Calculated properties

At the HSE06@PBE level, monoclinic indium gallium aluminum nitride (In2GaAl2N5) (space group No. 8) shows a calculated band gap of 2.15 eV.
According to RPBE, hexagonal Nb4C3Hf (space group No. 194) (biaxially strained by -3% in the (0001) plane) has a density of states within about 0.4 eV of the Fermi energy of 0.510 states/eV per atom.
According to PET-OMAD-S (machine-learned potential), trigonal Li13Sn5 intermetallic (space group No. 164) (+1.6% [1-100] uniaxial strain, lateral dimensions fixed) has an E_strained − E_unstrained of 0.919 meV atom⁻¹ and a uniaxial normal stress (compression negative) of 1.045 GPa.
At the PW91 level, orthorhombic magnesium hafnium hydride (MgHfH3) (space group No. 63) (remark: doubtful: it includes the strain energy of another functional's geometry) shows an E_f of -0.25 eV per atom.
According to PW91, hexagonal ZrNiCu intermetallic (space group No. 189) has a calculated band gap of 0.00 eV.
At the PET-OMAD-S (machine-learned potential) level, monoclinic yttrium indium nitride (YIn5N6) (space group No. 10) shows a Hill-averaged shear modulus GH of 91.49 GPa, a Young's modulus E in the Hill approximation of 230.7 GPa, a ν (Hill average) of 0.261, a polycrystalline longitudinal sound velocity of 5.931 km/s, a polycrystalline shear wave velocity of 3.375 km/s and a Debye temperature ΘD from the average sound velocity of 476.6 K.
According to SevenNet-0 (machine-learned potential), hexagonal AuIn3 intermetallic (space group No. 194) has a cell volume per atom of 26.9 A^3/atom.
According to r2SCAN, alpha-quartz SiO2 (space group P3221) has a cell volume per atom of 12.7 A^3/atom. Experimentally, SiO2 (P3221) has a volume of 12.58 Å³/atom (diffraction).
According to MACE-MPA-0 (machine-learned potential), orthorhombic disilver sulfide (space group No. 63) (biaxially strained by -1% in the (001) plane) (remark: doubtful: it relaxed to a cell whose proportions differ from the given one's by over 8%) has a lowest Γ-point phonon frequency excluding acoustic modes (imaginary reported as negative) of 43.09 cm^-1.
At the PBEsol level, fcc cobalt metal (under uniaxial strain of -0.5% in the [110] direction) shows a density of states within about 0.2 eV of the Fermi energy of 1.139 states/eV per atom, a Fermi-surface average of vF of 3.740 10⁵ m/s, an electron spin polarization in an energy window around EF of -73.75 %, a highest spin moment of any atom of 1.610 Bohr magnetons, an E_strained − E_unstrained of 0.306 meV atom⁻¹ and a uniaxial normal stress (compression negative) of -1.731 GPa. In the lab, Co (cubic close-packed (fcc), nanocrystalline, Fm-3m) shows an ordered moment of 1.8 μB (film, 21.6 nm, for Co, 300 K, SQUID magnetometry).
At the PBEsol level, wurtzite cadmium(II) selenide (space group No. 186) (under 2 GPa pressure) shows a calculated band gap of 0.65 eV. In the lab, CdSe (hexagonal, P63mc) at ambient pressure shows a band gap of 1.75 eV (293 K).
At the PBEsol level, orthorhombic tantalum titanium platinum silicide (TaTi2PtSi4) (space group No. 47) shows a density of states within about 0.2 eV of the Fermi energy of 0.752 states/eV per atom.